Calculated properties

r2SCAN meta-GGA gives tetragonal Fe5Ni2 (#139) (remark: the magnetic order is undecided) a largest local moment of 2.97 μ_B, a magnetic polarization J of 2.19 T, an unsigned degree of spin polarisation at E_F of 67 % and an E(lowest non-FM order) − E(FM) of 3 meV per magnetic atom.
r2SCAN meta-GGA predicts that rhombohedral AgCrSe2 (#160) has a largest local moment of 2.93 μ_B, a magnetic polarization J of 0.00 T and an E(lowest non-FM order) − E(FM) of -2 meV per magnetic atom. Experiment gives it an ordered moment of 2.7 μB (for Cr, neutron diffraction) and a saturation moment per atom of 0.7 μB (hexagonal delafossite-type, polar R3m, single crystal, in a saturating field, pulsed-field magnetization).
r²SCAN+U gives tetragonal CuGa2O4 (#141) a largest local moment of 0.74 μ_B, a magnetic polarization J of 0.00 T and an E(lowest non-FM order) − E(FM) of -4 meV per magnetic atom.
r2SCAN meta-GGA predicts that orthorhombic CuNi3O6 (#65) has a largest local moment of 0.67 μ_B, a magnetic polarization J of 0.12 T and an unsigned degree of spin polarisation at E_F of 67 %.
r2SCAN meta-GGA predicts that hexagonal Zr5CuIn3 (#189) has a largest local moment of 0.26 μ_B, a magnetic polarization J of 0.00 T, an unsigned degree of spin polarisation at E_F of 0.00 % and an E(lowest non-FM order) − E(FM) of -13 meV per magnetic atom.
r2SCAN meta-GGA gives cubic Cr2Ru (#227) (remark: the magnetic order is undecided) a largest local moment of 0.20 μ_B, a magnetic polarization J of 0.00 T, an unsigned degree of spin polarisation at E_F of 0.00 % and an E(lowest non-FM order) − E(FM) of 0.0 meV per magnetic atom.
r2SCAN meta-GGA gives monoclinic Ce5Hf2O12 (#12) (remark: the magnetic order is undecided) a largest local moment of 0.84 μ_B and a magnetic polarization J of 0.00 T.
r²SCAN+rVV10 predicts that orthorhombic LiSr3Tl (#63) has a largest local moment of 0.10 μ_B, a magnetic polarization J of 0.00 T and an unsigned degree of spin polarisation at E_F of 17 %.